Ni3Sn-type La3Al was studied in r2SCAN (remark: metallic, and in good metals electrons carry most of the heat), where its B/G equals 1.92, its longitudinal wave speed cL equals 3.32 km s⁻¹, its transverse sound velocity equals 1.84 km s⁻¹, its average elastic wave velocity vm equals 2.05 km s⁻¹, its Debye characteristic temperature equals 195 K and its theoretical minimum κL equals 0.40 W m-1 K-1. When La3Al (Pm-3m) is measured, the Debye temperature is 160 K (single crystal, calorimetric, T^3 term of the low-temperature heat capacity in 5 T).

Within r2SCAN, Li2VTeO6 [No. 34] is found to have an electron effective mass of 2.10 m0.

Zn2GaSbO6 [No. 146] was studied in r2SCAN, where its energy offset between the first and second valence bands equals 0.00 eV.

Within r2SCAN, MgHfPdZn [No. 216] is found to have a density of states at the Fermi energy of 0.48 per eV per atom.

Within r2SCAN, La7Os4C9 [No. 12] is found to have a stiffness coefficient c11 of 198 GPa, a stiffness coefficient c12 of 60.1 GPa, a stiffness coefficient c13 of 72.5 GPa, a stiffness coefficient c22 of 215 GPa, a stiffness coefficient c23 of 49.7 GPa and a stiffness coefficient c33 of 204 GPa.

Within r²SCAN+rVV10, C13H10N2O6S [No. 2] is found to have an atomic volume of 9.7 Å³ per atom.

LaSeF [No. 194] was studied in HSE06, where its calculated band gap equals 2.62 eV. When it is measured, the band gap is 2.81 eV (powder, diffuse reflectance).

Within r²SCAN+rVV10, WMoTe3Se [P3m1] is found to have an energy offset between the first and second valence bands of 0.11 eV.